Computed values

Task: estimate the DFT-PBE result for As substituting for Si (site 2 of 2) in Ge5Si (R3) (1 in 4).
Answer: a 7.034 Å, lattice parameter c 19.86 Å, average bond length at the dopant site (4 nearest neighbors) 2.552 Å and relative change in volume per atom 1.591 %

Q: What does WC give for antiferrodistortive SrTiO3?
A: The calculated largest Eg near the Fermi energy is 1.887 eV and the calculated E_gap (HOMO-LUMO) is 1.887 eV.
As measured, it has a band gap of 3.26 eV (perovskite, single crystal, 3 K, optical absorption).

Task: estimate the DFT-r2SCAN result for half-Heusler ZrPtSn.
Answer: a 6.378 Å, calculated density 10.37 g cm⁻³, avg. NN distance rNN 2.762 Å and shortest interatomic contact 2.762 Å

Q: What does HSE06@PBE give for the (100) surface of Li2Sr2CTe (Pmn21) (8.2 Å film)?
A: The calculated minimum vertical band gap is 0.650 eV.

Q: What does DFT-PBEsol give for TiVO4 (#65)?
A: The average volume per atom is 10 Å3/atom.

Q: What does DFT-PBEsol give for the Sn_In defect in LiInTi2O6 (#146) (substituted fraction x = 1/4)?
A: The substitution energy is 1.0 eV.

Task: estimate the DFT-PBE result for the Au_Na^{0} defect in NaAu2 (#141) (-0.5% biaxial strain in the (001) plane, 24-atom supercell).
Answer: mean outward displacement of first-shell atoms from the defect site -0.033 Å and maximum displacement of a host atom from its unrelaxed position 0.117 Å

Q: What does DFT-r2SCAN give for In substituting for Sn in SnGeO4 (P-421m) (1 in 4)?
A: The calculated largest Eg near the Fermi energy is 1.895 eV and the calculated E_gap (HOMO-LUMO) is 0.000 eV.

Task: estimate the DFT-PBE result for the CaGeSi(11-20) surface (#160) (5.9 Å thin film).
Answer: avg. NN distance rNN 2.635 Å, distance between the top and bottom atomic planes of the slab 4.472 Å and shortest interatomic contact 2.449 Å

Q: What does MACE-MPA-0+D3(BJ) (machine-learned potential) give for thortveitite-type Mg2As2O7?
A: The E_f is -2.1 eV atom⁻¹.

Q: What does LAK give for a neutral Si vacancy (site 14 of 15) in GeSi15 (Cm) (48-atom cell) (remark: doubtful: the moment doesn't fit the electron count, so bands are partly filled on this k-mesh)?
A: The total spin moment ms of the cell is 1 Bohr magnetons and the largest atomic spin magnetic moment is 0.240 Bohr magnetons.

Q: What does DFT-PBE give for the Mg_i^{0} defect in MgAu2Al (#194) (vs. pure elements, 32 atoms/cell) (remark: doubtful)?
A: The formation energy is 0.5 eV.